LaCuOTe (P4/nmm) was studied in SevenNet-0 (machine-learned potential), where its volume equals 20.7 Å3/atom.
K$_2$CdSnCl$_6$ (R$\bar{3}$) was studied in r²SCAN, where its theoretical bandgap energy equals 2.70 eV.
Within r2SCAN+rVV10, ordered Sc$_{0.5}$Ga$_{0.5}$N (R$\bar{3}$m) (uniaxial strain ε = -2% along [0001]) is found to have a volume of 10.2 Å3/atom.
β-HgS (+1% strain along the [001] axis, no transverse cell relaxation) was studied in BLYP (remark: without LO-TO splitting), where its highest-frequency Γ mode without LO–TO splitting equals 132 cm^-1. In experiments on HgS (F-43m), the highest zone-centre phonon is 177 cm⁻¹ (film, optical spectra).
Within r2SCAN+SOC, BeZn$_2$CdTe$_4$ (P$\bar{4}$2m) is found to have a hole effective mass (harmonic mean over directions) of 0.239 m_0.
Within GGA-PBEsol, TiOs2Ge (Fm-3m) is found to have a lowest optical phonon frequency at Γ (imaginary shown as negative) of 184.4 cm^-1.
Within GGA-PBEsol, CsK3H4 (I4/mmm) (+2.4% biaxial strain in the (001) plane, other dimensions held) is found to have a strain energy of 2.743 meV/atom and an average in-plane normal stress (+ tensile, − compressive) of 0.698 GPa.
YLiGa (P6$_3$/mmc) (pressurized to 4 GPa) was studied in LDA (VWN), where its DOS near E$_F$ (about ±0.2 eV) equals 1.116 states/eV per atom.